{"formula": "Ca2 O7 Sb2", "sg": "Imma", "xc": "hybrid DFT (HSE06)", "calculated smallest direct gap [eV]": 4.05}
{"formula": "Cd1 Cu2 Ge1 S2 Te2", "sg": "C2", "xc": "hybrid DFT (HSE06)", "calculated smallest direct gap [eV]": 1.04, "bandgap calculated with spin–orbit coupling (SOC) [eV]": 0.96}
{"formula": "Na2CN2", "sg": "C2/m", "xc": "hybrid DFT (HSE06)", "calculated smallest direct gap [eV]": 4.72}
{"formula": "2H-BaNiO3", "sg": "P63/mmc", "xc": "hybrid DFT (HSE06)", "calculated smallest direct gap [eV]": 3.25}
{"formula": "Au2 Hg1 S2 Se2 Si1", "sg": "C2", "xc": "hybrid DFT (HSE06)", "calculated smallest direct gap [eV]": 2.41, "bandgap calculated with spin–orbit coupling (SOC) [eV]": 2.19}
{"formula": "ilmenite-type LiNbO3", "xc": "hybrid DFT (HSE06)", "calculated smallest direct gap [eV]": 5.50, "measured": "LiNbO3 (R3c): smallest direct gap 4.12 eV (optical absorption)"}
{"formula": "Hg2P2O7·2H2O", "sg": "P-1", "xc": "hybrid DFT (HSE06)", "calculated smallest direct gap [eV]": 3.81}
{"formula": "Ag2CdGeSe4", "sg": "Pc", "xc": "hybrid DFT (HSE06)", "calculated smallest direct gap [eV]": 1.27, "density [g/cm3]": 5.56, "energy relative to the most stable decomposition products [meV/atom]": -17}
{"formula": "Cs3 In1 O3", "sg": "P21/c", "xc": "hybrid DFT (HSE06)", "calculated smallest direct gap [eV]": 3.66}
{"formula": "Ca1 Mo1 O4", "sg": "F-43m", "xc": "hybrid DFT (HSE06)", "calculated smallest direct gap [eV]": 6.05, "measured": "Ca1 Mo1 O4 (tetragonal scheelite, I41/a): band gap 4.5 eV (single crystal, optical absorption)"}
{"formula": "Y2VO5", "sg": "C2/c", "xc": "hybrid DFT (HSE06)", "calculated smallest direct gap [eV]": 2.78, "density [g/cm3]": 4.55, "energy relative to the most stable decomposition products [meV/atom]": 50}
{"formula": "Al2 Se3", "sg": "Cc", "xc": "hybrid DFT (HSE06)", "calculated smallest direct gap [eV]": 3.05, "measured": "band gap 3.1 eV (α, monoclinic)"}
{"formula": "Ca1 I1 O2 Sb1", "sg": "Cmcm", "xc": "r2SCANh", "calculated smallest direct gap [eV]": 4.13, "density [g/cm3]": 5.20, "energy relative to the most stable decomposition products [meV/atom]": -25}
{"formula": "In1 O3 Sc1", "sg": "R-3", "xc": "hybrid DFT (HSE06)", "calculated smallest direct gap [eV]": 5.09}
{"formula": "Na1 P2 S6 Sb1", "sg": "P21", "xc": "hybrid DFT (HSE06)", "calculated smallest direct gap [eV]": 3.10}
{"formula": "Ge1 S3 Si1", "sg": "P21/c", "xc": "hybrid DFT (HSE06)", "calculated smallest direct gap [eV]": 3.15, "density [g/cm3]": 2.49, "energy relative to the most stable decomposition products [meV/atom]": 45}
{"formula": "Ge1 O5 Sr1 Zr1", "sg": "C2/c", "xc": "hybrid DFT (HSE06)", "calculated smallest direct gap [eV]": 5.52}
{"formula": "InAlO3", "sg": "P63/mmc", "xc": "hybrid DFT (HSE06)", "calculated smallest direct gap [eV]": 4.38}
{"formula": "KC4H4O5N2SF·H2O", "sg": "P-1", "xc": "HSE06+D3", "calculated smallest direct gap [eV]": 5.83, "density [g/cm3]": 2.04, "energy relative to the most stable decomposition products [meV/atom]": 140}
{"formula": "Ba3Si2As4", "sg": "C2/c", "xc": "hybrid DFT (HSE06)", "calculated smallest direct gap [eV]": 1.40}
{"formula": "As3 Cd3 La1", "sg": "P63/mmc", "xc": "hybrid DFT (HSE06)", "calculated smallest direct gap [eV]": 0.93}
{"formula": "As4 Si2 Sr3", "sg": "C2/c", "xc": "hybrid DFT (HSE06)", "calculated smallest direct gap [eV]": 1.54}
{"formula": "Ca2 Pb1 Sn1 Te4", "sg": "R-3m", "xc": "hybrid DFT (HSE06)", "calculated smallest direct gap [eV]": 1.74, "density [g/cm3]": 5.71, "energy relative to the most stable decomposition products [meV/atom]": 37}
{"formula": "Ag2 Al1 In1 Te4", "sg": "I-4", "xc": "hybrid DFT (HSE06)", "calculated smallest direct gap [eV]": 1.51, "bandgap calculated with spin–orbit coupling (SOC) [eV]": 1.29}
{"formula": "Au1 Ba2 Bi1", "sg": "Fm-3m", "xc": "hybrid DFT (HSE06)", "calculated smallest direct gap [eV]": 1.18, "bandgap calculated with spin–orbit coupling (SOC) [eV]": 0.58}
{"formula": "K1 La1 Te2", "sg": "R-3m", "xc": "DFT (r2SCAN)", "calculated smallest direct gap [eV]": 2.50}
{"formula": "CdGaSbTe", "sg": "R3m", "xc": "hybrid DFT (HSE06)", "calculated smallest direct gap [eV]": 0.59, "density [g/cm3]": 5.61, "energy relative to the most stable decomposition products [meV/atom]": 45}
{"formula": "Mg1 O3 Si1", "sg": "P-1", "xc": "hybrid DFT (HSE06)", "calculated smallest direct gap [eV]": 6.24, "measured": "Mg1 O3 Si1 (enstatite, Pbca): band gap 8.8 eV (300 K, normal-incidence specular reflectance)"}
{"formula": "Cs1 Cu3 Lu2 Se5", "sg": "Cmcm", "xc": "hybrid DFT (HSE06)", "calculated smallest direct gap [eV]": 2.28}
{"formula": "Ga1 In3 P4", "sg": "P-43m", "xc": "hybrid DFT (HSE06)", "calculated smallest direct gap [eV]": 1.64, "bandgap calculated with spin–orbit coupling (SOC) [eV]": 1.61, "measured": "In0.75Ga0.25P (P63mc): band gap 1.6 eV (nanostructure, 10 K, photoluminescence assigned to band-to-band emission)"}
{"formula": "Ge2 La1 O7 Sc1", "sg": "C2", "xc": "hybrid DFT (HSE06)", "calculated smallest direct gap [eV]": 5.84, "density [g/cm3]": 4.85, "energy relative to the most stable decomposition products [meV/atom]": 2}
{"formula": "double perovskite Ba2MgWO6", "sg": "Fm-3m", "xc": "hybrid DFT (HSE06)", "calculated smallest direct gap [eV]": 4.39, "bandgap calculated with spin–orbit coupling (SOC) [eV]": 4.32}